At the vdW-DF-cx level, a freestanding sheet of SnNiBr$_{4}$ (in the CoNiBr$_{4}$ lattice) shows a maximum local spin moment of 1.288 Bohr magnetons.

At the PBE+D3(BJ) level, t-tellurium (+1.6% (0001) biaxial strain) shows a volume per atom of 32.7 Å³ per atom. When unstrained Te (P3121) is measured, the volume is 34.00 Å³/atom (diffraction).